Calculated properties

Q: What does GGA-PBEsol give for CoAgAl₂ (space group #123) (ferromagnetic (100) sheets with alternating magnetization)?
A: The density is 6.711 g/cm³ and the mean distance to the nearest neighbour is 2.544 Å.

Task: estimate the GGA-PBEsol result for AgAu₂N (space group #123).
Answer: density 11.28 g/cm³, mean distance to the nearest neighbour 2.111 Å, lattice constant a 4.187 Å, lattice constant c 4.331 Å and mean distance from the Au site to its 2 nearest neighbours 2.093 Å

Task: estimate the GGA-PBE result for Cr₂MoO₉ (space group #65).
Answer: density 3.475 g/cm³, mean distance to the nearest neighbour 1.823 Å, lattice constant a 7.025 Å, lattice constant b 12.62 Å, lattice constant c 3.708 Å and mean distance from the Cr site to its 6 nearest neighbours 1.823 Å

Experiment gives VO2 (P21/c) a density of 4.65 g/cm³ (specific gravity).
Q: What does GGA-PBE give for VO₂ (space group #141)?
A: The density is 4.184 g/cm³, the mean distance to the nearest neighbour is 1.923 Å, the lattice constant a is 3.765 Å, the lattice constant c is 9.288 Å and the mean distance from the V site to its 6 nearest neighbours is 1.925 Å.

When GaS (hexagonal (lamellar), P63/mmc) is measured, the density is 3.86 g/cm³.
Task: estimate the PBE+D3(BJ) result for GaS (space group #194) (initially NiAs-type).
Answer: density 4.737 g/cm³, mean distance to the nearest neighbour 2.619 Å, lattice constant a 3.573 Å, lattice constant c 6.455 Å and shortest distance from Ga to another atom 2.619 Å

Task: estimate the GGA-PBEsol result for AgSn (space group #187).
Answer: density 8.794 g/cm³, mean distance to the nearest neighbour 2.957 Å, lattice constant a 3.308 Å, lattice constant c 4.515 Å and mean distance from the Sn site to its 12 nearest neighbours 3.132 Å

Task: estimate the r²SCAN result for LiAg₂Al (space group #221).
Answer: density 6.700 g/cm³, mean distance to the nearest neighbour 2.709 Å and lattice constant a 6.279 Å

In the lab, CdF2 (Fm-3m) shows a density of 6.39 g/cm³ and a = 5.388 Å.
Task: estimate the DFT-LDA result for fluorite CdF₂ (space group #225).
Answer: density 6.653 g/cm³, mean distance to the nearest neighbour 2.302 Å, lattice constant a 5.315 Å and mean distance from the Cd site to its 8 nearest neighbours 2.302 Å

Q: What does GGA-PBEsol give for ordered Cd₀.₅Hg₀.₅Te (space group #156)?
A: The density is 6.846 g/cm³, the mean distance to the nearest neighbour is 2.816 Å, the lattice constant a is 4.596 Å, the lattice constant c is 7.533 Å and the mean distance from the Te site to its 4 nearest neighbours is 2.818 Å.

In the lab, AlCu (body-centered orthorhombic) shows a density of 5.13 g/cm³.
Task: estimate the GGA-PBE result for AlCu (space group Pm-3m).
Answer: density 5.570 g/cm³, mean distance to the nearest neighbour 2.598 Å, lattice constant a 3.000 Å and shortest distance from Cu to another atom 2.598 Å

Task: estimate the GGA-PBEsol result for BaZrS₃ (space group #194).
Answer: density 4.432 g/cm³, mean distance to the nearest neighbour 2.708 Å, lattice constant a 6.762 Å, lattice constant c 6.146 Å and mean distance from the S site to its 2 nearest neighbours 2.540 Å

Q: What does r²SCAN give for Ca₃Hf₃Ge₂C₂ (space group #115)?
A: The density is 6.996 g/cm³, the mean distance to the nearest neighbour is 2.451 Å, the lattice constant a is 4.606 Å, the lattice constant c is 9.231 Å and the mean distance from the Ge site to its 12 nearest neighbours is 3.260 Å.